DFT results

[DFT (PBEsol)] B19 TiAu (Pmma), at 5 GPa: V/N = 16 Å3/atom [experiment: TiAu (Pm-3m) at ambient pressure: volume 17.23 Å³/atom (diffraction)]
[MS-PBEl] Ti2VRuN4 (P-6m2): average DOS within approximately ±0.2 eV of the Fermi level = 0.298 states/eV per atom
[PBEsol+DMFT] CrSb2O6 (P4_2/mnm): long-time d-shell moment in the paramagnet (maximum over sites) = 2.948 μB, largest instantaneous d-shell magnetic moment = 3.087 μB
[r2SCAN+rVV10] 3R graphite (C), uniaxial strain ε = -2% along [0001]: V/N = 9 Å3/atom [experiment: unstrained C (R-3m): volume 8.74 Å³/atom (diffraction)]
[r2SCAN meta-GGA] Fe9Al8In4 (P1), (100)-plane biaxial strain: +0.75%: V/N = 15 Å3/atom
[r2SCAN+D4] C18H10Cl2O2S2 (P-1): V/N = 11 Å3/atom [experiment: volume 11.20 Å³/atom (130 K, diffraction)]
[DFT (PBEsol)] Cr3B2 (P4/mbm): theoretical electronic band gap = 0.0 eV [experiment: Cr3B2 (phase not stated): band gap 0 eV (metallic, no gap)]
[PET-OMat-S (machine-learned potential)] CrCu3 (Pmmn): V/N = 13 Å3/atom
[r2SCAN meta-GGA] Ir7RhNi2 (P3m1), uniaxial strain ε = -3% along [0001]: lattice parameter a = 2.736 Å, lattice parameter c = 20.68 Å, D_calc = 19.39 g/cm³, mean NN distance = 2.585 Å, shortest Ni nearest-neighbour distance = 2.503 Å, longest Ni–X distance (X = first-shell neighbor) = 2.736 Å
[PET-MAD-S 1.6 (machine-learned potential)] BiInF6 (R-3): incompressibility = 17 GPa
[DFT-LDA] Pt2PdNi3 (P3m1) (remark: doubtful: it includes the strain energy of another functional's geometry): formation energy = 0.1 eV atom⁻¹
[r2SCAN+rVV10] ZnSnSSe (P63mc), +1% biaxial strain in the (0001) plane, other dimensions held: m_e* = 0.43 mₑ
[DFT-LDA] BaCu3O4 (Pm-3n): V/N = 12 Å3/atom [experiment: BaCu3O4 (Cmmm): volume 14.80 Å³/atom (diffraction)]
[PET-OMat-S (machine-learned potential)] VFe3 (Pm-3n): lowest zone-centre optic mode frequency (negative when imaginary) = 145.9 cm^-1
[RPA@r2SCAN] CdN4H8Cl2 (C2/m): formation energy = -0.3 eV atom⁻¹
[r2SCANh] LaCdPSe (R-3m), on the lattice of LaCdPS: theoretical electronic band gap = 1.1 eV
[HSE06 hybrid DFT] Sc3Zn2In (P4/mmm) (remark: doubtful: it includes the strain energy of another functional's geometry): formation energy = -0.4 eV atom⁻¹
[DFT (PBEsol)] NbCo4Al3 (I4/mmm), (001)-plane biaxial strain: -2%: average DOS within approximately ±0.2 eV of the Fermi level = 0.773 states/eV per atom, elastic strain energy = 10.45 meV atom⁻¹, mean in-plane stress σ_∥ (positive = tensile) = 1.084 GPa
[SOGGA11] CdCr2VO6 (R3), R3 ordered phase, 100% dissimilar pairs: theoretical electronic band gap = 0.0 eV
[AM05] Cd3Y3AgCuZn (P-6): average DOS within approximately ±0.2 eV of the Fermi level = 0.754 states/eV per atom
[HISS] UCo4Sn (F-43m): theoretical electronic band gap = 0.0 eV
[r2SCAN+D3(BJ)] SnMo2S8 (P-3m1): formation energy = -0.2 eV atom⁻¹
[r2SCAN meta-GGA] layered hexagonal MgMoN2, uniaxial strain ε = +0.5% along [11-20]: V/N = 10 Å3/atom [experiment: unstrained MgMoN2 (P63/mmc): volume 9.68 Å³/atom (298 K, diffraction)]
[MACE-MPA-0 (machine-learned potential)] Cs4IrS4 (C2/m) (remark: not the ground state): formation energy = -0.8 eV atom⁻¹
[r2SCAN meta-GGA] YbBiO4 (I4_1/amd), in the unit cell of YbVO4 (remark: 4f levels left out): theoretical electronic band gap = 1.5 eV
[HSE06 hybrid DFT] CdPbSSe (R3m), on the lattice of MgPbSSe: theoretical lowest direct band-gap energy E_dir = 1.619 eV
[SevenNet-l3i5 (machine-learned potential)] In5Ga3As8 (Pm): G_VRH = 24.15 GPa, polycrystalline Young's modulus (Hill) = 62.59 GPa, energy relative to the Pmm2 ordering with 38% unlike pairs = 4.636 meV atom⁻¹, ν (Hill average) = 0.296, hardness (Vickers, empirical estimate) = 3.647 GPa, aggregate compressional wave velocity V_P = 3.992 km/s
[r2SCAN meta-GGA] orthorhombic Bi2Se3, [010] axis strained by +1.5%, remaining dimensions unchanged: theoretical lowest direct band-gap energy E_dir = 1.239 eV [experiment: unstrained Bi2Se3 (rhombohedral alpha, R-3m): band gap 0.35 eV]
[r2SCAN+rVV10] NbSnPtTe6 (R3), (0001)-plane biaxial strain: -2%: average DOS within approximately ±0.2 eV of the Fermi level = 0.509 states/eV per atom, elastic strain energy = 6.046 meV atom⁻¹, mean in-plane stress σ_∥ (positive = tensile) = -1.486 GPa
[r2SCAN meta-GGA] InGa2Sb3N6 (Amm2): V/N = 15 Å3/atom
[SevenNet-l3i5 (machine-learned potential)] TaPt2Pd (Pmmn), (001)-plane biaxial strain: -1.6%: elastic strain energy = 7.688 meV atom⁻¹, mean in-plane stress σ_∥ (positive = tensile) = -4.926 GPa
[rev-vdW-DF2] ScICl (P1), (001)-plane biaxial strain: -0.75% (remark: doubtful: the average over energy may be far from the value at the Fermi level itself, and can even change the other way): average DOS within approximately ±0.4 eV of the Fermi level = 0.689 states/eV per atom